{"compound": "hafnium(IV) silicate", "space_group": "#113", "method": "PBE0", "theoretical VBM–CBM gap [eV]": 5.61, "expt.": "HfSiO4 (amorphous): band gap 6.0 eV"}
{"compound": "Nb3Mo3Co7", "space_group": "#160", "method": "GGA-PBE", "theoretical VBM–CBM gap [eV]": 0.00}
{"compound": "InGaAl2S6", "space_group": "#146", "method": "PBE0@PBE", "theoretical VBM–CBM gap [eV]": 2.91}
{"compound": "zinc monoselenide", "space_group": "#186", "system": "same cell size and shape as ZnS", "method": "HSE06@PBE", "theoretical VBM–CBM gap [eV]": 3.20, "expt.": "unstrained ZnSe (F-43m): band gap 2.67 eV (300 K, direct)"}
{"compound": "BST 50/50", "space_group": "#8", "method": "WC", "theoretical VBM–CBM gap [eV]": 1.97, "expt.": "Ba0.5Sr0.5TiO3 (alloy, Pm-3m): optical gap 3.96 eV (film)"}
{"compound": "α-sodium vanadium trioxide", "method": "revPBE", "theoretical VBM–CBM gap [eV]": 3.20, "expt.": "band gap 3.1 eV (powder, 295 K, diffuse reflectance)"}
{"compound": "Hf2ZrTiO8", "space_group": "#25", "system": "3 GPa", "method": "SCAN", "theoretical VBM–CBM gap [eV]": 3.11}
{"compound": "In2B3PSb4", "space_group": "R3m", "method": "PW91", "theoretical VBM–CBM gap [eV]": 0.00}
{"compound": "zinc silicon nitride", "space_group": "#160", "system": "5 GPa", "method": "GGA-PBE", "theoretical VBM–CBM gap [eV]": 0.92}
{"compound": "Ga4Al2P3As3", "space_group": "#156", "system": "-0.5% strain applied along the [11-20] axis", "method": "HSE06@PBE", "theoretical VBM–CBM gap [eV]": 1.60}
{"compound": "RuNiSi2", "space_group": "#4", "system": "-2% biaxial strain parallel to (001)", "method": "GGA-PBE", "theoretical VBM–CBM gap [eV]": 0.00}
{"compound": "In3GaSe3S", "system": "sheet, -1.2% biaxial strain in its plane", "method": "GGA-PBE", "theoretical VBM–CBM gap [eV]": 1.72}